Calculated properties

DFT (r2SCAN) predicts that hafnium silicate (I41/amd, No. 141) (temperature: 300) has a lattice thermal conductivity in its best direction at 300 K by the Boltzmann equation in r2SCAN of 22.22 W/(m K), a mean lattice thermal conductivity with one isotope of each element at 300 K by the Boltzmann equation in r2SCAN of 20.45 W/(m K), a share of the heat-carrying phonons' scattering that is by four-phonon collisions at 300 K by the Boltzmann equation in r2SCAN of 3.2 %, a free path beyond which half of the heat is carried at 300 K by the Boltzmann equation in r2SCAN of 88.7 nm, a lattice thermal conductivity along a at 300 K by the Boltzmann equation in r2SCAN of 19.36 W/(m K) and a lattice thermal conductivity along b at 300 K by the Boltzmann equation in r2SCAN of 19.36 W/(m K). Experiment gives HfSiO4 (I41/amd) a thermal conductivity of 11 W/(m K) (polycrystal, 295 K).
DFT (r2SCAN) predicts that Rb10Cu2Cd3Sn3Sb2 (Cmcm, No. 63) has a lattice thermal conductivity in its best direction at 300 K by the Boltzmann equation in r2SCAN of 0.48 W/(m K).
DFT (r2SCAN) predicts that aragonite CaCO3 (Pnma) (temperature: 300) has a lattice thermal conductivity in its best direction at 300 K by the Boltzmann equation in r2SCAN of 2.55 W/(m K), a mean lattice thermal conductivity with one isotope of each element at 300 K by the Boltzmann equation in r2SCAN of 2.55 W/(m K), a share of the heat-carrying phonons' scattering that is by four-phonon collisions at 300 K by the Boltzmann equation in r2SCAN of 23.0 %, a free path beyond which half of the heat is carried at 300 K by the Boltzmann equation in r2SCAN of 6.8 nm, a lattice thermal conductivity along a at 300 K by the Boltzmann equation in r2SCAN of 2.51 W/(m K) and a lattice thermal conductivity along b at 300 K by the Boltzmann equation in r2SCAN of 2.40 W/(m K). In experiments on it, the thermal conductivity is 2.23 W/(m K) (aragonite).
DFT (r2SCAN) gives ZrSn7O16 (P2/m, No. 10) (temperature: 300) a lattice thermal conductivity in its best direction at 300 K by the Boltzmann equation in r2SCAN of 40.81 W/(m K), a mean lattice thermal conductivity with one isotope of each element at 300 K by the Boltzmann equation in r2SCAN of 32.66 W/(m K), a share of the heat-carrying phonons' scattering that is by four-phonon collisions at 300 K by the Boltzmann equation in r2SCAN of 3.5 %, a free path beyond which half of the heat is carried at 300 K by the Boltzmann equation in r2SCAN of 64.1 nm, a lattice thermal conductivity along a at 300 K by the Boltzmann equation in r2SCAN of 26.23 W/(m K) and a lattice thermal conductivity along b at 300 K by the Boltzmann equation in r2SCAN of 40.81 W/(m K).
DFT (r2SCAN) predicts that Cs3SrBiZrTe3 (P21, No. 4) has a lattice thermal conductivity in its best direction at 300 K by the Boltzmann equation in r2SCAN of 0.29 W/(m K).
DFT (r2SCAN) predicts that AgGaSnSiP4 (P-42c, No. 112) has a lattice thermal conductivity in its best direction at 300 K by the Boltzmann equation in r2SCAN of 15.33 W/(m K) and a share of the lattice thermal conductivity in r2SCAN at 300 K that is left in grains of 50 nm of 22 %.
r2SCAN+rVV10 predicts that RaHfTe3 (Pnma, No. 62) (temperature: 300) has a lattice thermal conductivity in its best direction at 300 K by the Boltzmann equation in r2SCAN of 1.23 W/(m K), a mean lattice thermal conductivity with one isotope of each element at 300 K by the Boltzmann equation in r2SCAN of 1.10 W/(m K), a share of the heat-carrying phonons' scattering that is by four-phonon collisions at 300 K by the Boltzmann equation in r2SCAN of 9.7 %, a free path beyond which half of the heat is carried at 300 K by the Boltzmann equation in r2SCAN of 6.1 nm, a lattice thermal conductivity along a at 300 K by the Boltzmann equation in r2SCAN of 1.12 W/(m K) and a lattice thermal conductivity along b at 300 K by the Boltzmann equation in r2SCAN of 1.23 W/(m K).
DFT (r2SCAN) predicts that Rb2ZnSiTe4 (I-42m, No. 121) (temperature: 300) has a lattice thermal conductivity in its best direction at 300 K by the Boltzmann equation in r2SCAN of 1.80 W/(m K), a mean lattice thermal conductivity with one isotope of each element at 300 K by the Boltzmann equation in r2SCAN of 1.05 W/(m K), a share of the heat-carrying phonons' scattering that is by four-phonon collisions at 300 K by the Boltzmann equation in r2SCAN of 13.0 %, a free path beyond which half of the heat is carried at 300 K by the Boltzmann equation in r2SCAN of 10.6 nm, a lattice thermal conductivity along a at 300 K by the Boltzmann equation in r2SCAN of 0.64 W/(m K) and a lattice thermal conductivity along b at 300 K by the Boltzmann equation in r2SCAN of 0.64 W/(m K).
DFT (r2SCAN) predicts that CaBi2O6 (P-31m, No. 162) has a lattice thermal conductivity in its best direction at 300 K by the Boltzmann equation in r2SCAN of 8.25 W/(m K).
DFT (r2SCAN) predicts that BeGeN2 (Pna21, No. 33) (temperature: 300) has a lattice thermal conductivity in its best direction at 300 K by the Boltzmann equation in r2SCAN of 69.04 W/(m K), a mean lattice thermal conductivity with one isotope of each element at 300 K by the Boltzmann equation in r2SCAN of 79.95 W/(m K), a share of the heat-carrying phonons' scattering that is by four-phonon collisions at 300 K by the Boltzmann equation in r2SCAN of 1.1 %, a free path beyond which half of the heat is carried at 300 K by the Boltzmann equation in r2SCAN of 305.3 nm, a lattice thermal conductivity along a at 300 K by the Boltzmann equation in r2SCAN of 66.14 W/(m K) and a lattice thermal conductivity along b at 300 K by the Boltzmann equation in r2SCAN of 69.04 W/(m K).
DFT (r2SCAN) gives ZrMoC2 (R3m) (temperature: 300) (remark: without scattering by electrons; metallic, and in good metals electrons carry most of the heat; the lattice part leaves out scattering by electrons, so may be too high) a lattice thermal conductivity in its best direction at 300 K by the Boltzmann equation in r2SCAN of 68.87 W/(m K), a mean lattice thermal conductivity with one isotope of each element at 300 K by the Boltzmann equation in r2SCAN of 97.06 W/(m K), a lattice thermal conductivity along a at 300 K by the Boltzmann equation in r2SCAN of 68.87 W/(m K), a lattice thermal conductivity along b at 300 K by the Boltzmann equation in r2SCAN of 68.87 W/(m K) and a lattice thermal conductivity along c at 300 K by the Boltzmann equation in r2SCAN of 54.32 W/(m K).
DFT (r2SCAN) predicts that Ca3Al2C2O2 (R-3m) (temperature: 300, grain: 20) has a lattice thermal conductivity in its best direction at 300 K by the Boltzmann equation in r2SCAN of 17.13 W/(m K), a mean lattice thermal conductivity with one isotope of each element at 300 K by the Boltzmann equation in r2SCAN of 15.35 W/(m K), a share of the heat-carrying phonons' scattering that is by four-phonon collisions at 300 K by the Boltzmann equation in r2SCAN of 8.0 %, a free path beyond which half of the heat is carried at 300 K by the Boltzmann equation in r2SCAN of 21.5 nm, a lattice thermal conductivity along a at 300 K by the Boltzmann equation in r2SCAN of 17.13 W/(m K) and a lattice thermal conductivity along b at 300 K by the Boltzmann equation in r2SCAN of 17.13 W/(m K).
r2SCAN+rVV10 gives NaAlBiSb3 (Pnma, No. 62) (temperature: 300) a lattice thermal conductivity in its best direction at 300 K by the Boltzmann equation in r2SCAN of 1.51 W/(m K), a mean lattice thermal conductivity with one isotope of each element at 300 K by the Boltzmann equation in r2SCAN of 0.82 W/(m K), a share of the heat-carrying phonons' scattering that is by four-phonon collisions at 300 K by the Boltzmann equation in r2SCAN of 20.4 %, a free path beyond which half of the heat is carried at 300 K by the Boltzmann equation in r2SCAN of 9.8 nm, a lattice thermal conductivity along a at 300 K by the Boltzmann equation in r2SCAN of 0.46 W/(m K) and a lattice thermal conductivity along b at 300 K by the Boltzmann equation in r2SCAN of 1.51 W/(m K).
r2SCAN+rVV10 gives SrY2Te4 (P2/m, No. 10) a lattice thermal conductivity in its best direction at 300 K by the Boltzmann equation in r2SCAN of 4.72 W/(m K).
r2SCAN+rVV10 predicts that Be4Al3Si5C7N3 (R3m, No. 160) (temperature: 300) has a lattice thermal conductivity in its best direction at 300 K by the Boltzmann equation in r2SCAN of 108.81 W/(m K), a mean lattice thermal conductivity with one isotope of each element at 300 K by the Boltzmann equation in r2SCAN of 95.92 W/(m K), a share of the heat-carrying phonons' scattering that is by four-phonon collisions at 300 K by the Boltzmann equation in r2SCAN of 2.4 %, a free path beyond which half of the heat is carried at 300 K by the Boltzmann equation in r2SCAN of 128.9 nm, a lattice thermal conductivity along a at 300 K by the Boltzmann equation in r2SCAN of 108.81 W/(m K) and a lattice thermal conductivity along b at 300 K by the Boltzmann equation in r2SCAN of 108.81 W/(m K).
DFT (r2SCAN) gives ordered In0.25Al0.75Sb (I-42m, No. 121) (temperature: 300) a lattice thermal conductivity in its best direction at 300 K by the Boltzmann equation in r2SCAN of 20.83 W/(m K), a mean lattice thermal conductivity with one isotope of each element at 300 K by the Boltzmann equation in r2SCAN of 20.34 W/(m K), a share of the heat-carrying phonons' scattering that is by four-phonon collisions at 300 K by the Boltzmann equation in r2SCAN of 13.6 %, a free path beyond which half of the heat is carried at 300 K by the Boltzmann equation in r2SCAN of 378.9 nm, a lattice thermal conductivity along a at 300 K by the Boltzmann equation in r2SCAN of 20.83 W/(m K) and a lattice thermal conductivity along b at 300 K by the Boltzmann equation in r2SCAN of 20.83 W/(m K).